[r²SCAN+rVV10] intermetallic RhAl5 in P-62m: calculated band gap = 0.0 eV
[optPBE-vdW] intermetallic Ca2IrPdZn in Cm: density of states within about 0.4 eV of the Fermi level = 0.377 states/eV per atom
[HSE06+D3(BJ)] silicon monophosphide in R-3m: calculated smallest direct gap = 2.741 eV; vs measured: SiP (Cmc21): band gap 1.71 eV
[PBEsol] rubidium tin arsenide RbSnAs in P3m1: elastic constant C13 = 15.60 GPa, elastic constant C33 = 39.41 GPa, elastic constant C44 = 14.20 GPa, Poisson's ratio (Hill average) = 0.265, longitudinal speed of sound in a polycrystal = 3.165 km/s, transverse speed of sound in a polycrystal = 1.789 km/s
[r2SCAN] strontium copper bismuth telluride SrCuBiTe3 in P21/m (remark: without LO-TO splitting): top optical phonon = 163 cm-1
[PBEsol] silver cobalt phosphide AgCoP in P4/nmm: lowest optical phonon at the zone centre (negative if imaginary) = 78.21 cm⁻¹
[LDA] TaGeSe2 in P-6m2: energy of formation = -0.5 eV/atom
[MS-B86bl] AgPt in P4/nmm, 4 + 4 superlattice: density of states within about 0.4 eV of the Fermi level = 0.775 states/eV per atom
[r2SCAN] intermetallic Ti2RuAgAl2 in P-6m2: energy of formation = -0.4 eV/atom
[PBEsol] KBiSSe in R3m: mean electron mass = 0.20 m_e
[r2SCAN] iron germanide Fe3Ge in Pm-3n: spin polarisation near the Fermi level = -37.18 %, largest spin moment on one atom = 2.801 μB; vs measured: Fe3Ge (Pm-3m): ordered moment 2.2 μB (for Fe, magnetization and Mossbauer spectroscopy)
[MACE-MPA-0 (machine-learned potential)] strontium copper indium sulfide SrCuInS3 in Cmcm: lowest optical phonon at the zone centre (negative if imaginary) = 43.82 cm⁻¹